Simulation summary

r2SCAN meta-GGA predicts that hexagonal LaBr3 in P63/m has an average volume per atom of 31.9 Å³/atom. In the lab, it shows a volume of 30.98 Å³/atom (diffraction).